Computed values

When a two-dimensional (2D) nanosheet of GaCuSSe is calculated with DFT-PBE, the DOS within ~0.2 eV of E<sub>F</sub> is 0.640 states/eV per atom.
When WRbN<sub>2</sub>F (P4/mmm) is calculated with DFT (r2SCAN), the DOS within ~0.2 eV of E<sub>F</sub> is 0.317 states/eV per atom.
When Zr<sub>4</sub>CN<sub>3</sub> (Cmmm) is calculated with DFT-PBEsol, the DOS within ~0.2 eV of E<sub>F</sub> is 0.282 states/eV per atom.
We ran DFT-PBE on CaRuO3 (I4/mcm) (remark: doubtful) and found that its DOS within ~0.2 eV of E<sub>F</sub> is 0.524 states/eV per atom, its spin polarization near the Fermi level is -39.79 % and its largest on-site spin moment is 1.292 μB.
We ran DFT-PBEsol on the Hf-Ti compound HfTi<sub>3</sub> (P4/mmm) and found that its DOS within ~0.2 eV of E<sub>F</sub> is 1.800 states/eV per atom.
When Ag2CuSn (Pmn21) (+4.5% shear strain between [001] and [100]) is calculated with DFT-PBE, the DOS within ~0.2 eV of E<sub>F</sub> is 0.277 states/eV per atom, the energy difference ΔE with respect to the unstrained lattice is 3.628 meV atom⁻¹ and the shear stress σ<sub>s</sub> is 1.477 GPa.
When CoCu (P3m1) is calculated with DFT-PBE, the DOS within ~0.2 eV of E<sub>F</sub> is 0.532 states/eV per atom, the ⟨v<sub>F</sub>⟩ is 4.725 10⁵ m/s, the spin polarization near the Fermi level is -41.36 % and the largest on-site spin moment is 1.676 μB.
When Zr6NiZn (Pm-3) is calculated with DFT-PBEsol, the DOS within ~0.2 eV of E<sub>F</sub> is 1.284 states/eV per atom.
We ran DFT-PBEsol on the Ag-Cu-Al compound Ag<sub>4</sub>CuAl<sub>5</sub> (P-6m2) (at p = 4.5 GPa) and found that its DOS within ~0.2 eV of E<sub>F</sub> is 0.244 states/eV per atom.
When NiTiGe<sub>2</sub>Si<sub>2</sub> (C2) (at p = 5 GPa) is calculated with DFT (r2SCAN), the DOS within ~0.2 eV of E<sub>F</sub> is 0.531 states/eV per atom.
We ran DFT (LDA) on cubic SrRuO3 (Pm-3m) and found that its DOS within ~0.2 eV of E<sub>F</sub> is 0.822 states/eV per atom, its spin polarization near the Fermi level is 11.38 % and its largest on-site spin moment is 0.599 μB. Measurements on SrRuO3 (perovskite, Pnma) find an ordered moment of 1.4 μB (for Ru, neutron diffraction).
When the W-Cu-Al compound W<sub>2</sub>CuAl<sub>5</sub> (P4/mmm) (ε_[100] = +1.6%, uniaxial) is calculated with DFT (r2SCAN), the DOS within ~0.2 eV of E<sub>F</sub> is 0.096 states/eV per atom, the energy difference ΔE with respect to the unstrained lattice is 1.997 meV atom⁻¹ and the tension-positive uniaxial stress is 3.054 GPa.
When ZnO (P4/nmm) is calculated with PBE+D3(BJ) (remark: doubtful), the DOS within ~0.2 eV of E<sub>F</sub> is 0.054 states/eV per atom.
We ran PBE+U on perovskite-type Rh<sub>3</sub>GdB and found that its DOS within ~0.2 eV of E<sub>F</sub> is 0.680 states/eV per atom, its spin polarization near the Fermi level is 0.81 % and its largest on-site spin moment is 7.049 μB.
When TiSnO<sub>2</sub>Te (Pmm2) (at p = 5 GPa) is calculated with LAK, the DOS within ~0.2 eV of E<sub>F</sub> is 0.070 states/eV per atom.
We ran DFT (r2SCAN) on the hafnium rhodium germanide HfRhGe (P-62m) ((0001)-plane biaxial strain: -3%) and found that its DOS within ~0.2 eV of E<sub>F</sub> is 0.459 states/eV per atom and its average in-plane normal stress (+ tensile, − compressive) is -9.566 GPa.
We ran DFT (LDA) on RbFeCl3 (P6_3/mmc, No. 194) ((0001) biaxial strain, ε = -2%) and found that its DOS within ~0.2 eV of E<sub>F</sub> is 1.152 states/eV per atom, its spin polarization near the Fermi level is -100 % and its largest on-site spin moment is 3.407 μB. Experimentally, unstrained RbFeCl3 (P63/mmc) has an ordered moment of 2 μB (for Fe, 1.6 K, neutron powder diffraction).
When CdHgSTe (R3m) (cell parameters taken from HgZnSTe) is calculated with DFT-PBE, the DOS within ~0.2 eV of E<sub>F</sub> is 0.040 states/eV per atom.
When Ni4N (Pm-3m) is calculated with DFT (LDA), the DOS within ~0.2 eV of E<sub>F</sub> is 1.537 states/eV per atom, the spin polarization near the Fermi level is -36.83 % and the largest on-site spin moment is 0.597 μB.
When the calcium tantalum oxide CaTaO<sub>3</sub> (I4/mcm) is calculated with DFT (LDA), the DOS within ~0.2 eV of E<sub>F</sub> is 0.269 states/eV per atom.
We ran rev-vdW-DF2 on Sn<sub>2</sub>CGe (P3m1) and found that its DOS within ~0.2 eV of E<sub>F</sub> is 0.125 states/eV per atom.
When the molybdenum oxide Mo<sub>4</sub>O<sub>5</sub> (I4/m) (cell parameters taken from Ti<sub>4</sub>O<sub>5</sub>) is calculated with DFT-PBE, the DOS within ~0.2 eV of E<sub>F</sub> is 0.512 states/eV per atom.
We ran rev-vdW-DF2 on AlBNAs (Cm) and found that its DOS within ~0.2 eV of E<sub>F</sub> is 0.148 states/eV per atom.
We ran revTPSS on eta-Sn<sub>4</sub>Au (Ccce) ((001)-plane biaxial strain: +1%) and found that its DOS within ~0.2 eV of E<sub>F</sub> is 0.454 states/eV per atom, its energy difference ΔE with respect to the unstrained lattice is 1.625 meV atom⁻¹ and its average in-plane normal stress (+ tensile, − compressive) is 1.016 GPa.